Simulation summary

intermetallic Tb5CoBi2 (Pnma, no. 62) / r2SCAN / E_f -0.65 eV/atom
gadolinium yttrium aluminum oxide (Gd11YAl20O48) (F222, no. 22), (100) surface plane / r2SCAN / surface energy γ 1.74 J/m2
In(OH)3 (R-3) / r2SCAN / total magnetic moment per atom 0.00 Bohr magnetons per atom
rutile tin dioxide (P42/mnm, no. 136) / r2SCAN / cell volume per atom 12.1 A^3/atom [experimental value: volume = 11.92 Å³/atom (diffraction)]
ilmenite-type manganese metastannate (0001) / r²SCAN+U / surface energy γ 0.75 J/m2
intermetallic La3IrCd3 (R-3, no. 148) / r2SCAN / rigidity modulus 15 GPa / Young's modulus E 42 GPa
copper indium selenide (CuIn5Se8) (P-42m, no. 111) / r²SCAN+rVV10 / ρ 5.47 g/cm3 / formation energy ΔEcp relative to the most competing phases 0 meV/atom / cohesive energy 3.41 eV/atom
Ag8NiSn3Te4S8 (Cm, no. 8) / r²SCAN+rVV10 / rigidity modulus 11 GPa / Young's modulus E 31 GPa